Calculated properties

Compound & Symmetry & Case & Method & Remark & Result & observed \\
\hline
NaCuZnO$_{2}$ & I4mm, No. 107 & P = 7.5 GPa & LAK & - & DOS near E$_{F}$ (about ±0.2 eV) 0.136 states/eV per atom & - \\
gallium(II) selenide & - & isolated sheet, uniaxially strained by -1% along a shortest lattice vector & PET-MAD-S 1.6 (machine-learned potential) & - & lowest optical-branch frequency at the BZ center (negative for an imaginary mode) 54.04 1/cm & - \\
HfSnO$_{4}$ & P2/c, No. 13 & - & rSCAN & doubtful: it includes the strain energy of another functional's geometry & formation energy from the elements -2.90 eV atom⁻¹ & - \\
CuSn$_{3}$O$_{4}$ & P4mm, No. 99 & biaxial ε$_{∥}$ = +1%, (001) plane & rev-vdW-DF2 & - & unit-cell edge length a 3.883 Å; lattice parameter c 8.956 Å; D$_{calc}$ 5.949 g cm⁻³; ⟨d$_{NN}$⟩ 2.147 Å; shortest Sn nearest-neighbour distance 2.247 Å; longest center-to-vertex distance in the Sn coordination polyhedron 2.269 Å & - \\
Mo9NiSi6 & I-42m & - & DFT-PBE & - & formation energy from the elements -0.38 eV atom⁻¹ & - \\
LaYTi2O6 & Pm & - & DFT-PBEsol & - & net spin moment 0.20 μB/atom & - \\
gallium(III) nitride & Fmm2, No. 42 & - & rev-vdW-DF2 & - & D$_{calc}$ 5.053 g cm⁻³; ⟨d$_{NN}$⟩ 1.856 Å; unit-cell edge length a 3.271 Å; lattice parameter c 5.477 Å; mean Ga-site bond distance (CN = 3) 1.858 Å & GaN (zincblende, wurtzite): density = 6.1 g/cm³ (300 K) \\
wurtzite beryllium selenide & P6$_{3}$mc, No. 186 & biaxial ε$_{∥}$ = -1.5%, (0001) plane & DFT-PBEsol & - & volume per atom 16.5 Å3/atom & - \\
Sc$_{3}$GaN$_{4}$ & C2/m, No. 12 & - & DFT-r2SCAN & - & calculated smallest valence-to-conduction band gap at the same k-point 0.925 eV & - \\
GdPt$_{4}$In & F$\bar{4}$3m, No. 216 & biaxial ε$_{∥}$ = +1.5%, (001) plane & rSCAN & - & net spin moment 1.18 μB/atom & - \\
t-zirconium dioxide & - & biaxial ε$_{∥}$ = +1%, (110) plane & DFT (LDA) & - & calculated smallest valence-to-conduction band gap at the same k-point 4.017 eV & ZrO2 (tetragonal, P42/nmc): smallest direct gap = 5.87 eV (film, nanostructure, 5 nm layers in Al2O3 nanolaminate, Al2O3 absorption subtracted, optical transmission and reflection) \\
K$_{6}$Si$_{2}$O$_{7}$ & P2$_{1}$/c, No. 14 & - & HSE06+D3(BJ)-ATM & - & calculated smallest valence-to-conduction band gap at the same k-point 5.254 eV & - \\
Ti$_{2}$NbVN$_{4}$ & C2/m, No. 12 & biaxial ε$_{∥}$ = +2.4%, (001) plane & GFN1-xTB (tight binding) & - & volume per atom 8.5 Å3/atom & - \\
Pb$_{2}$BiTaO$_{6}$ & P4/mmm, No. 123 & - & DFT-r2SCAN & - & unit-cell edge length a 4.241 Å; lattice parameter c 8.514 Å; D$_{calc}$ 9.761 g cm⁻³; ⟨d$_{NN}$⟩ 2.227 Å & - \\
Fe$_{15}$Co & Pm$\bar{3}$m, No. 221 & under uniaxial strain of +1% in the [001] direction & DFT-PBEsol & - & net spin moment 2.23 μB/atom & - \\
Ta3Nb4VN8 & Cm & - & SevenNet-l3i5 (machine-learned potential) & - & lowest optical-branch frequency at the BZ center (negative for an imaginary mode) 105.7 1/cm & - \\
ScIn$_{3}$N$_{4}$ & Pm$\bar{3}$m, No. 221 & - & PET-MAD-S 1.6 (machine-learned potential) & without LO-TO splitting & ω$_{max}$(Γ) 502 1/cm & - \\
Mn$_{2}$STe & Pm, No. 6 & - & DFT-PBEsol & doubtful & unit-cell edge length a 6.491 Å & - \\
GeSi2O6 & C222 & -2.25% biaxial strain in the (001) plane & DFT-HSE06 & - & calculated band-gap energy 6.53 eV & - \\
CaZrO3 & Cm & - & MACE-MPA-0 (machine-learned potential) & - & volume per atom 13.5 Å3/atom & CaZrO3 (Pm-3m): volume = 12.99 Å³/atom (diffraction) \\
Bi$_{2}$Te$_{2}$S & R$\bar{3}$m, No. 166 & - & DFT-HSE06 & - & calculated smallest valence-to-conduction band gap at the same k-point 0.491 eV & band gap = 0.22 eV (polycrystal, from the Seebeck coefficient against temperature) \\
GeBi4Te7 & P-3m1 & -0.75% uniaxial strain along [1-100] & HSE06@PBE & - & calculated band-gap energy 0.69 eV & unstrained GeBi4Te7 (P-3m1): band gap = 0.22 eV (0 K, intrinsic conductivity against temperature) \\
Ga4Al2N3As3 & P3m1 & -3% biaxial strain in the (0001) plane & rev-vdW-DF2 & - & DOS near E$_{F}$ (about ±0.4 eV) 0.114 states/eV per atom & - \\
Al$_{3}$In & Pm$\bar{3}$m, No. 221 & biaxial ε$_{∥}$ = -1.5%, (111) plane & DFT (LDA) & - & volume per atom 17.8 Å3/atom & - \\